1. rhombohedral O3Y2 (No. 167), spin-restricted: r2SCAN+U density 5.15 g/cm³ [experiment: O3Y2 (bcc, Ia-3): density = 5.03 g/cm³]
2. SrCa(CO3)2 (R-3): the RPA on formation and cohesion (on r2SCAN's orbitals) E_f (RPA) -2.43 eV atom⁻¹, E_coh (RPA) 5.63 eV atom⁻¹
3. trigonal At2Zn (No. 164): r2SCAN meta-GGA atomic volume 36.7 Å3/atom
4. monoclinic As2GeSe5 (No. 3): r2SCAN+rVV10 ΔH_f -0.14 eV atom⁻¹
5. orthorhombic ErMnO3 (No. 62): HSE06 hybrid DFT (remark: 4f levels left out) computed bandgap energy 2.92 eV [experiment: ErMnO3 (P63cm): optical gap = 1.35 eV (powder, absorption edge)]
6. orthorhombic Al2BeMnO6 (No. 62): HSE06 hybrid DFT ΔH_f -2.64 eV atom⁻¹
7. monoclinic O5Pb2Zr (No. 14): PET-MAD, harmonic, on a structure that the potential relaxed and DFT didn't lowest Γ-point optical phonon frequency from a machine-learned potential (negative if imaginary) 29 cm-1, highest Γ-point phonon frequency without LO-TO splitting (machine-learning potential) 720 cm-1, lowest phonon frequency at cell-doubling wavevectors from a machine-learning potential (negative if imaginary) 16 cm-1, frequency of the most unstable phonon mode with a machine-learned interatomic potential (negative, or 0 if all modes are stable) 0 cm-1, phonon ω_max (MLIP) 720 cm-1, first moment of the normalised phonon DOS from a machine-learned potential 286 cm-1
8. monoclinic As5MoTi2 (No. 8): r2SCAN+rVV10 density 6.71 g/cm³, electronic density of states at the Fermi level N(E_F) 0.10 per eV per atom